Sn₂In₂AuSb (R-3m), (11-20) surface plane, film 8.1 angstroms in thickness; WC; DOS within ~0.2 eV of EF 0.574 states/eV per atom
CuSr₂Si (R3m), point defect Na_{Sr} (site 2 of 2), 1 in every 26 substituted; r2SCAN; DOS within ~0.4 eV of EF 0.588 states/eV per atom
SnMn₂Sr₂O₈ (C2/m); PBEsol; lowest optical-branch frequency at the BZ center (negative for an imaginary mode) 135.8 cm-1
Hf3Pd5 (P4/mmm); PBEsol (remark: without LO-TO splitting); highest phonon wavenumber at q = 0 (without LO–TO splitting) 186 cm-1
CuMg₂TeO₆ (P1), point defect V_{O}× (site 6 of 6), 30 atoms per supercell; PBEsol0 (remark: doubtful); computed widest DOS gap near the Fermi level EF 2.813 eV
Ti4Mo3Al9 (P4/mmm), neutral Mo vacancy (site 2 of 2), 32-atom cell, from the pure elements; r2SCAN; defect formation enthalpy ΔHf 1.45 eV
SnIn₂Ni₅ (Cmmm); PET-OMat-S (machine-learned potential); energy of mixing ΔE_mix (reference states: Ni₅In₃ and Ni₅Sn₃, both in space group Cmmm) -6.616 meV per atom
ordered Mg₀.₄Cd₀.₆Te (C2), (100) surface plane, film 20.4 angstroms in thickness; PBEsol; surface formation energy 0.55 J/m2
Fe₄HfMg (F-43m), point defect Hf_{Mg}×, 24 atoms per supercell; PBEsol+DMFT; maximum long-time d-shell magnetic moment in the paramagnetic phase 0.906 Bohr magnetons; maximum instantaneous local moment of a d shell 1.971 Bohr magnetons
GaSe (Cm); r²SCAN+D3(BJ)-ATM; volume per atom 24.7 Å³/atom; vs expt.: GaSe (P63/mmc): volume 24.13 Å³/atom (diffraction)
CuPd₁₄Mn (P4/mmm); r2SCAN; lattice parameter along the a axis 5.488 angstrom; cell parameter along the c axis 7.821 angstrom
FeSc₂S₄ (I4₁/amd), point defect Co_{Fe}, 1 in every 4 substituted; r2SCAN (remark: doubtful: the average over energy may be far from the value at the Fermi level itself, and can even change the other way); DOS within ~0.4 eV of EF 0.202 states/eV per atom; spin polarisation near the Fermi level -97.28 %
Zn₃Sr₂O₅ (Immm), (010) surface plane, film 4.2 angstroms in thickness; LDA; E_vac − E_VBM 4.77 eV
Zn₃Cu₂Au₄ (C2/m), (001) surface plane, film 5.9 angstroms in thickness; BEEF-vdW (remark: doubtful: the k-mesh, or the interpolation on it, may be too coarse); DOS within ~0.2 eV of EF 0.325 states/eV per atom
ZnCoRhMn (F-43m), point defect Co_{Zn}×, 32-atom simulation cell, with respect to the elemental phases; optPBE-vdW (remark: doubtful: it includes the strain energy of another functional's geometry); defect formation enthalpy ΔHf 0.73 eV
Sn₂Au₃Mg₈ (Cmmm); PBEsol; volume per atom 22.1 Å³/atom
Al₂In₂P₃As (P3m1), (11-20) surface plane, film 6.1 angstroms in thickness; r2SCAN; computed minimum direct band gap 1.516 eV
Ni₂TaTiSi₂ (Amm2), (010) surface plane, film 3.9 angstroms in thickness; PBEsol; work function Φ 4.59 eV
Pt₂Mo (Immm), (001) surface plane, film 8.3 angstroms in thickness; LDA; surface formation energy 3.08 J/m2
Mo₂Ta₅ (C2/m); HSE06; DOS within ~0.2 eV of EF 0.696 states/eV per atom
Cr (Pm-3n); SevenNet-l3i5 (machine-learned potential); volume per atom 11.8 Å³/atom; vs expt.: Cr (Im-3m): volume 11.99 Å³/atom (diffraction)
In₄AuPd₅ (P4/mmm), point defect V_{Au}×, 40 atoms per supercell; r2SCAN; DOS within ~0.4 eV of EF 0.315 states/eV per atom
ordered CdSe₀.₅Te₀.₅ (I-42d); r2SCAN; enthalpy of formation -0.65 eV/atom
ZnLiKTe₂ (C2/m), (100) surface plane, film 6.0 angstroms in thickness; optB86b-vdW (remark: doubtful: it includes the strain energy of another functional's geometry); surface formation energy 0.37 J/m2